Computed values

At the HSE06 level, rhombohedral CdPb3SSe3 (R3m, rhombohedral) shows a calculated energy gap of 0.90 eV.
At the PBE level, tetragonal WTaSi2 (P4/mmm, tetragonal) (remark: without LO-TO splitting) shows a top zone-centre optical mode of 388 cm-1.
According to PBEsol, rhombohedral TiBaO3 has an εs of 48.8. When it is measured, the static permittivity is 500 (trigonal perovskite, 173 to 203 K, approximate, below 100 MHz).
According to r2SCAN, tetragonal AlYO3 (I4/mcm, tetragonal) has a mean atomic volume of 10.0 Å³/atom. Measurements on AlYO3 (P63/mmc) find a volume of 12.34 Å³/atom (diffraction).
At the PET-MAD-S 1.6 (machine-learned potential) level, V2GaO4 (Fd-3m) (+2% biaxial strain in the (110) plane) shows a mean atomic volume of 10.2 Å³/atom.
At the r2SCAN+rVV10 level, hexagonal Mo2WNbSe8 (P-6m2, hexagonal) (+1.5% uniaxial strain along [1-100], other dimensions held) shows an average nearest-neighbour interatomic distance of 2.552 Å, a minimum first-shell distance around Mo of 2.541 Å and a distance from molybdenum to the furthest atom in its first coordination sphere of 2.553 Å.
According to LDA, SrPbTi2O6 (P4/mmm) (+2% biaxial strain in the (001) plane) (remark: doubtful) has a hole conductivity effective mass (directional harmonic mean) of 1.695 m_e.
According to PBEsol, cubic SnTiSr2O6 (Fm-3m, cubic) (+2% biaxial strain in the (001) plane, other dimensions held) has an average nearest-neighbour interatomic distance of 2.148 Å, a minimum first-shell distance around Sn of 2.037 Å and a distance from tin to the furthest atom in its first coordination sphere of 2.073 Å.
At the r2SCAN level, tetragonal ordered Hg0.5Zn0.5Al3 (P4/mmm, tetragonal) (-1.2% biaxial strain in the (110) plane) shows a density of states N(E) averaged over approximately EF ± 0.2 eV of 0.336 states/eV per atom and a mean in-plane stress (negative in compression) of -2.001 GPa.
At the PBE+D3(BJ) level, orthorhombic ordered Mg0.5Zn0.5O (Pmn2_1, orthorhombic) shows an electron effective mass m* of 0.28 m_e.
At the PBEsol level, Ga3AlIn2N6 (P31m) shows a mean atomic volume of 12.5 Å³/atom.
According to PBE, Ti3Ta3C4Si2 (P3m1) (+1.6% biaxial strain in the (0001) plane) has a calculated energy gap of 0.00 eV.
At the GFN1-xTB (tight binding) level, trigonal GaIn5P6 (P3m1, trigonal) shows a G_VRH of 27.11 GPa, a Hill-averaged Young's modulus of 71.92 GPa, an elastic tensor component C11 of 107.8 GPa, an elastic tensor component C12 of 50.06 GPa, an elastic tensor component C13 of 46.04 GPa and an elastic tensor component C33 of 121.5 GPa.
According to PW91, zinc-blende AlP has a Poisson's ratio (Voigt–Reuss–Hill average) of 0.261, a Vickers hardness (empirical model) of 7.144 GPa, a longitudinal wave speed cL in a polycrystal of 7.966 km s⁻¹, a transverse elastic wave velocity in the polycrystal of 4.530 km s⁻¹ and a Debye temperature from elastic constants of 544.5 K. Experiment gives it a Knoop hardness of 500 kgf/mm² (zincblende, 300 K) and a Debye temperature of 687 K (300 K).
At the PBEsol level, NiAs-type FeSe shows a lowest optical phonon frequency at Γ (imaginary shown as negative) of 120.5 cm-1.
According to optB88-vdW, hexagonal GaCoHf (P-62m, hexagonal) (-4.5% biaxial strain in the (10-10) plane) has a calculated energy gap of 0.00 eV.
According to EAM (force field), CuCo2 (C2/m) has a mean atomic volume of 11.4 Å³/atom.
According to PBEsol, Au2PdInSn4 (P2/m) has a density of states N(E) averaged over approximately EF ± 0.2 eV of 0.419 states/eV per atom.
According to PBEsol, tetragonal TaSbO5 (I4mm, tetragonal) (at 6 GPa) has a calculated lowest direct band-gap energy E_dir of 2.053 eV.
According to PET-OMAD-S (machine-learned potential), LiSiNO (Pca21) (-1.2% uniaxial strain along [010]) has a mean atomic volume of 9.7 Å³/atom.
At the PBEsol level, hexagonal GaAuSc (P6_3mc, hexagonal) (-0.8% biaxial strain in the (0001) plane) shows a density of states N(E) averaged over approximately EF ± 0.2 eV of 0.675 states/eV per atom.
According to MACE-MPA-0 (machine-learned potential), monoclinic Sn2NiCu4Ag (Pm, monoclinic) (remark: without LO-TO splitting) has a top zone-centre optical mode of 188 cm-1.
According to GW (G0W0 from PBE), YSc2InN4 (I-4m2) has a calculated energy gap of 1.57 eV.
At the HSE06 level, rhombohedral ZrSnO3 (R3m, rhombohedral) shows a calculated lowest direct band-gap energy E_dir of 3.686 eV.
According to WC, tetragonal ordered Zr0.5Ti0.5O2 (I-4m2, tetragonal) (+3% biaxial strain in the (001) plane) has a mean atomic volume of 13.1 Å³/atom.
According to PBEsol, cubic TaGe (F-43m, cubic) (remark: without LO-TO splitting) has a top zone-centre optical mode of 244 cm-1.
According to r2SCAN, tetragonal ScK3F2Cl4 (I4/mmm, tetragonal) has a theoretical density of 1.564 g cm⁻³, an average nearest-neighbour interatomic distance of 2.454 Å, a cell parameter a of 9.008 Å, a c-axis length of 8.949 Å and an avg. 1NN shell distance (K site) of 2.882 Å.
According to PBE+D3(BJ), MoSeTe (P-6m2) has a cell parameter a of 3.378 Å, a c-axis length of 13.18 Å, a theoretical density of 7.715 g cm⁻³, an average nearest-neighbour interatomic distance of 2.621 Å, a minimum first-shell distance around Se of 2.548 Å and a distance from selenium to the furthest atom in its first coordination sphere of 2.548 Å.
According to PBEsol, hexagonal LaCl3 (+3.6% biaxial strain in the (0001) plane) has a calculated energy gap of 3.65 eV. When unstrained LaCl3 (P63/m) is measured, the band gap is 7.0 eV.
According to PBEsol, orthorhombic Ni3Pd2RuSi3 (Amm2, orthorhombic) (+3% biaxial strain in the (001) plane, other dimensions held) has a calculated energy gap of 0.00 eV.
At the PBE level, hexagonal Sc4GeAlC2 (P-6m2, hexagonal) (-3% uniaxial strain along [0001]) shows a mean transverse normal strain of 0.526 %.
At the PET-OMat-S (machine-learned potential) level, cubic Co (Fd-3m, cubic) shows a bulk modulus of 173 GPa. When Co (hexagonal, P63/mmc) is measured, the bulk modulus is 190.3 GPa (single crystal, 298 K, adiabatic, from single-crystal elastic constants, Voigt average).